| compound | symmetry | system | theory | result | lab value |
|---|---|---|---|---|---|
| MgTi3Co4 | R-3m | - | r2SCAN | magnetic moment per atom 0.3 μB per atom | - |
| iron gallium silicide (Fe$_{5}$Ga$_{2}$Si) | C2/m | (001) face | r2SCAN | E$_{surf}$ 1.6 J m-2 | - |
| aluminum ruthenium oxide (AlRuO$_{4}$) | P2$_{1}$/c | carbon at an interstitial site | r2SCAN | relaxation volume of one C interstitial 8.0 Å^3; change in total magnetization of the cell upon insertion of one C atom 2 Bohr magnetons | - |
| actinium vanadium oxide (AcVO$_{3}$) | Pm$\bar{3}$m | - | r2SCAN | bulk modulus B$_{0}$ 193 GPa | - |
| Nb3 S3 Se1 | P6$_{3}$/m | - | r2SCAN | formation enthalpy -1.2 eV atom⁻¹ | - |
| zirconium tantalum silicide (Zr$_{3}$TaSi$_{2}$) | Fmm2 | - | r2SCAN+rVV10 | ρ 7.76 g/cm3; ΔE vs. competing phases 42 meV per atom; atomisation energy per atom 6.76 eV atom⁻¹; electronic density of states at the Fermi level N(E$_{F}$) 0.40 per eV per atom | - |
| lanthanum indium niobium oxide (La$_{7}$InNb$_{24}$O$_{72}$) | Cm | - | HSE06 | calculated band gap including spin-orbit coupling 3.41 eV | - |
| C3 Cs1 N3 Ni1 S3 | P2$_{1}$/c | - | r2SCAN+rVV10 | calculated band gap E$_{g}$ 1.8 eV | - |
| TaNb6In | Pm-3 | (312) surface | r2SCAN | work function 3.9 eV | - |
| Ta-Cu-Ga compound Ta$_{2}$CuGa$_{3}$ | P6$_{3}$/mmc | compare: mixture | PBEsol | PBEsol equilibrium volume 14.46 Å³/atom; energy of formation ΔE$_{f}$ (GGA-PBEsol) -0.270 eV atom⁻¹ | - |
| scandium telluride (ScTe$_{2}$) | Immm | - | r2SCAN+rVV10 | ρ 6.13 g/cm3; ΔE vs. competing phases 57 meV per atom; atomisation energy per atom 4.19 eV atom⁻¹; electronic density of states at the Fermi level N(E$_{F}$) 0.28 per eV per atom | - |
| HfTi2N2 | C2/m | - | r2SCAN | magnetic moment per atom 0.0 μB per atom | - |
| barium calcium lanthanum oxide (Ba$_{17}$Ca$_{9}$LaO$_{27}$) | P3m1 | - | PBE0 | average volume per atom 18 Å³/atom | - |
| calcium hafnium oxide (Ca$_{6}$HfO$_{8}$) | Fm$\bar{3}$m | - | r2SCAN | rigidity modulus 74 GPa; Young's modulus of elasticity 181 GPa | - |
| Sr-Ag-In compound Sr$_{2}$Ag$_{6}$In | P$\bar{3}$m1 | - | r2SCAN | average vacancy-set energy 0.79 eV | - |
| cubic Sr$_{2}$Si | - | - | r2SCAN | formation enthalpy -0.5 eV atom⁻¹ | Sr2Si (Pnma): formation enthalpy = -119.1 kJ/mol (powder, 298 K, Knudsen effusion mass spectrometry and weight loss) |